Computed values

When hexagonal Hf6MnInBi intermetallic (P-6) is calculated with WC, the D(E) averaged from about 0.4 eV below to about 0.4 eV above EF is 0.954 states/eV per atom.
When orthorhombic palladium boride (Pd2B) (Pnnm) is calculated with HSE06 hybrid DFT, the K0 is 186 GPa.
When tetragonal yttrium ruthenium zinc boride (Y2RuZnB) (P4/mmm) is calculated with r2SCAN+SOC (remark: doubtful: it includes the strain energy of another functional's geometry), the formation enthalpy is -0.3 eV/atom.
We ran r2SCAN meta-GGA on trigonal Na2SrSeS (P3m1) ((1,1) superlattice) and found that its average volume per atom is 26 Å³/atom.
When tetragonal yttrium scandium gallium carbide (Y2ScGaC) (P4/mmm) is calculated with HSE06 hybrid DFT, the calculated bandgap energy is 0.0 eV.
When Sc2AsS (R-3m) is calculated with DFT (PBEsol), the elastic stiffness constant C33 is 159.5 GPa, the elastic stiffness constant C44 is 83.42 GPa, the highest zone-center phonon frequency of the computed cell is 306.7 cm-1, the VRH Poisson's ratio is 0.234, the polycrystalline P-wave velocity is 6.441 km s⁻¹ and the transverse sound velocity vt of the polycrystalline aggregate is 3.795 km s⁻¹.
We ran DFT (PBEsol) on trigonal HfZrCN (P-3m1) ((4,4) superlattice) and found that its calculated bandgap energy is 0.0 eV.
When tetragonal TaCoMo intermetallic (P-4m2) ((2,2) superlattice) is calculated with HISS, the D(E) averaged from about 0.4 eV below to about 0.4 eV above EF is 0.668 states/eV per atom.
We ran MACE-MPA-0 (machine-learned potential) on tetragonal tantalum vanadium silicide (TaVSi4) (P4/nmm) ((2,2) superlattice) and found that its G_Hill is 112.5 GPa, its VRH Young's modulus is 284.4 GPa and its VRH Poisson's ratio is 0.264.
We ran HSE06 hybrid DFT on orthorhombic CsAuHgTeSe (Aem2) ((1,1) superlattice) and found that its formation enthalpy is -0.6 eV/atom.
When cubic AlCo2 intermetallic (Fd-3m) is calculated with DFT (PBEsol), the formation enthalpy is -0.2 eV/atom.
We ran PBEsol+DMFT on a 2D slab of manganese gallium selenide (Mn2Ga2Se5) (remark: not the ground state) and found that its largest long-lived d-shell local moment in the paramagnetic state is 4.476 Bohr magnetons and its largest unscreened (instantaneous) d-shell local moment is 4.521 Bohr magnetons.
When a 2D slab of magnesium gallium sulfide (Mg2Ga2S5) (2L, parallel, top-layer S over bottom-layer Ga) is calculated with HSE06+D3, the E_vac − E_CBM is 3.6 eV.
When cubic sodium calcium antimonide (NaCaSb) (F-43m) is calculated with DFT (PBEsol), the formation enthalpy is -0.8 eV/atom.
We ran DFT (PBEsol) on TiS (P63/mmc) and found that its D(E) averaged from about 0.4 eV below to about 0.4 eV above EF is 0.563 states/eV per atom.
When hexagonal yttrium tantalum nitride (YTaN2) (P63/mmc) is calculated with MACE-MPA-0 (machine-learned potential), the G_Hill is 153.5 GPa, the VRH Young's modulus is 386.6 GPa, the elastic stiffness constant C11 is 496.2 GPa, the elastic stiffness constant C12 is 187.6 GPa, the elastic stiffness constant C13 is 147.5 GPa and the elastic stiffness constant C33 is 457.7 GPa.
We ran DFT-LDA on tetragonal WPtAl intermetallic (P4/nmm) and found that its calculated bandgap energy is 0.0 eV.
When orthorhombic Mn4FeCoNi2 intermetallic (Pmmm) ((1,1) superlattice) is calculated with r2SCAN meta-GGA, the D(E) averaged from about 0.4 eV below to about 0.4 eV above EF is 1.179 states/eV per atom, the spin polarization near EF is 6.84 % and the maximum site-projected spin moment is 3.041 Bohr magnetons.
We ran r2SCAN meta-GGA on monoclinic titanium aluminum indium nitride (Ti2AlInN) (P2/m) ((1,1) superlattice) and found that its ρ_calc is 5.417 g/cc, its avg. NN distance rNN is 2.345 Å, its a-axis length is 5.262 Å, its lattice parameter b is 3.054 Å, its unit-cell parameter c is 9.766 Å and its angle between the a and c axes of the conventional cell is 100.7 degrees.
We ran Stillinger-Weber (force field) on wurtzite CdSe and found that its average volume per atom is 28 Å³/atom. In experiments on it, the volume is 28.05 Å³/atom (diffraction).
When Hf4Ga2BC (R3m) (1 + 1 superlattice) is calculated with MS-B86bl (remark: doubtful: it includes the strain energy of another functional's geometry), the formation enthalpy is -0.6 eV/atom.
We ran DFT (PBEsol) on hexagonal CaRu2Ni3 intermetallic (P6/mmm) and found that its magnetization M is 0.3 Bohr magnetons per atom.
When orthorhombic Co2NiCuAl2In2 (Pmm2) ((1,1) superlattice) is calculated with DFT (PBEsol), the D(E) averaged from about 0.4 eV below to about 0.4 eV above EF is 0.524 states/eV per atom, the spin polarization near EF is -2.36 % and the maximum site-projected spin moment is 0.268 Bohr magnetons.
We ran DFT (PBEsol) on monoclinic ordered CaPdAlSi0.5Ge0.5 (Pm) ((2,2) superlattice) and found that its average volume per atom is 20 Å³/atom.